DFT results

formula  symmetry  case  experiment  method  remark  volume per atom [A^3/atom]
Mg<sub>2</sub>SiGeAs<sub>4</sub>  I-4, No. 82  -  -  PET-OMat-S (machine-learned potential)  -  24.9
titanium tantalum gallium nitride Ti<sub>3</sub>TaGa<sub>2</sub>N<sub>2</sub>  P3m1, No. 156  -  -  MACE-MPA-0 (machine-learned potential)  -  13.3
Sc2MnFeAu8  I4/mmm  -  -  hybrid DFT (HSE06)  -  17.7
Y2NiSi  Amm2  -  -  DFT (PBEsol)  -  20.6
NiB  Cmcm  -  volume 8.02 Å³/atom (diffraction)  hybrid DFT (HSE06)  -  7.8
intermetallic MnAl<sub>5</sub>  P-62m, No. 189  (0001) plane strained biaxially by +1%  -  vdW-DF3-opt1  -  14.4
intermetallic Ta<sub>2</sub>Mo  P4/mmm, No. 123  -  -  DFT (r2SCAN)  -  17.1
tellurium(IV) oxide (TeO<sub>2</sub>)  Pmc2<sub>1</sub>, No. 26  -  TeO2 (P41212): volume 14.66 Å³/atom (diffraction)  SevenNet-0+D3(BJ) (machine-learned potential)  -  14.3
CaSrAsI  R3m, No. 160  -  -  DFT (PBEsol)  -  32.3
intermetallic ScPd<sub>2</sub>Cu  I4/mmm, No. 139  -  -  optB88-vdW  -  15.5
Mg2V4CN  P-3m1  -  -  SCAN  -  12.9
CdPb<sub>5</sub>S<sub>5</sub>Se  P3m1, No. 156  -1% axial strain in the [0001] direction  -  hybrid DFT (HSE06)  -  25.8
barium aluminum gallium oxide Ba<sub>4</sub>AlGa<sub>3</sub>O<sub>10</sub>  Fmm2, No. 42  -  -  DFT (PBEsol)  -  14.7
rubidium thallium iodide Rb<sub>2</sub>TlI<sub>3</sub>  Immm, No. 71  -  -  DFT (r2SCAN)  -  48.3
yttrium scandium indium nitride YScIn<sub>2</sub>N<sub>4</sub>  P2/m, No. 10  -  -  DFT (PBEsol)  -  12.6
CsHSe  I4mm, No. 107  -  -  r²SCAN+rVV10  -  35.7
Al<sub>4</sub>GaN<sub>2</sub>As<sub>3</sub>  R3m, No. 160  (0001) plane strained biaxially by +1.5%  -  SCAN+rVV10  -  17.7
In5GaP2Bi4  C2  -  -  DFT (PBEsol)  -  32.1
Al<sub>4</sub>GaAs<sub>2</sub>P<sub>3</sub>  I-4m2, No. 119  -  -  PET-OMAD-S (machine-learned potential)  -  21.4
WSSe  R3m, No. 160  (0001) plane strained biaxially by +1.5%  -  GFN1-xTB (tight binding)  doubtful: it relaxed to a cell whose proportions differ from the given one's by over 8%  18.0
intermetallic ZnLaYAl  F-43m, No. 216  -  -  DFT (PBEsol)  -  24.3
intermetallic MgScRu  P-62m, No. 189  -  -  vdW-DF3-opt1  -  17.4
lanthanum yttrium copper sulfide LaYCu<sub>2</sub>S<sub>4</sub>  P-3m1, No. 164  (11-20) plane strained biaxially by -0.75%  -  optB88-vdW  -  27.6
epsilon-bismuth sesquioxide  -  (100) plane strained biaxially by +1.5%  unstrained Bi2O3 (Pccn): volume 17.62 Å³/atom (293 K, diffraction)  hybrid DFT (HSE06)  -  19.3
Al<sub>4</sub>In<sub>3</sub>P<sub>4</sub>As<sub>3</sub>  R3m, No. 160  at p = 4 GPa  -  hybrid DFT (HSE06)  -  22.6
MoRh  P4/mmm  -  -  PET-OMAD-S (machine-learned potential)  -  14.2
In2SnS  I-42d  -  -  hybrid DFT (HSE06)  -  31.0
Sc<sub>2</sub>PBi  P6<sub>3</sub>/mmc, No. 194  at p = 0.5 GPa  -  vdW-DF3-opt1  -  21.7
ordered Hg<sub>0.75</sub>Zn<sub>0.25</sub>Te  Pm, No. 6  -3.6% axial strain in the [100] direction  -  DFT (r2SCAN)  -  33.1
barium calcium bismuth hydride BaCaBiH  P-6m2, No. 187  -  -  MACE-MPA-0 (machine-learned potential)  -  30.0
barium palladium arsenide BaPdAs  P-6m2, No. 187  -  -  DFT (r2SCAN)  -  26.2
ScAlN2  Cmmm  -  -  DFT (PBEsol)  -  9.9